Computed values

formula  space group  theory  result  experiment
cubic Cs₂MnCl₆  Fm-3m, #225  r²SCAN+U  magnetic moment 0.00 μB/atom  -
rhombohedral Ba₂LaAs₂  R-3m, #166  r²SCAN+rVV10  ρ 4.46 g/cm3; cohesive energy E_c 4.31 eV per atom; N(E_F) 0.323 per eV per atom  -
tetragonal LaVO4  I41/amd  r²SCAN+D3  volume per atom 15.1 Å^3/atom  LaVO4 (P21/c): volume 13.90 Å³/atom (293 K, diffraction)
Li2Ca3  R-3m  r²SCAN+rVV10  E_f 0.02 eV per atom  -
KPdS2  C2/m  r²SCAN  ρ 3.71 g/cm3; E_hull (compound itself excluded from the hull) 30 meV per atom; cohesive energy E_c 3.52 eV per atom  -
hexagonal KZnSb  P6₃/mmc, #194  HSEsol  volume per atom 30.6 Å^3/atom  volume 31.24 Å³/atom (diffraction)
beta-antimony dioxide  -  r²SCAN  ρ 6.61 g/cm3; cohesive energy E_c 4.24 eV per atom  SbO2 (cervantite, Pna21): density 6.64 g/cm³ (synthetic); SbO2 (phase not stated): cohesive energy 4.1853 eV per atom (0 K)
trigonal Tl₂SnSb₂Te₆  P-3, #147  r²SCAN+rVV10  volume per atom 35.5 Å^3/atom  -
tetragonal lanthanum diantimonide  P4/nmm, #129  r²SCAN  theoretical energy gap 0.00 eV  LaSb2 (Cmce): band gap 0 eV (a metal, no gap)
tetragonal Cs₂LiAgCl₄  I-42d, #122  r²SCAN  volume per atom 29.2 Å^3/atom  -
orthorhombic dihydrogen monoxide  Cmc2₁, #36  HSE06  theoretical energy gap 7.38 eV  H2O (ice, P63/mmc): optical gap 7.4 eV (ultraviolet absorption edge)
cubic RbV₂F₆  Fm-3m, #225  r²SCAN+U  volume per atom 14.6 Å^3/atom  -
zircon-type scandium orthovanadate  I4₁/amd, #141  r²SCAN  r2SCAN electronic dielectric constant 4.66  -
orthorhombic Ca₃Ni₅Ga  I2₁2₁2₁, #24  r²SCAN  volume per atom 15.7 Å^3/atom  -
triclinic La₃Fe₂Ta₂O₁₂  P1, #1  PBE  magnetic moment 0.00 μB/atom  -
orthorhombic BaFe₂OSe₂  Pmmn, #59  r²SCAN+rVV10  theoretical energy gap 1.13 eV  -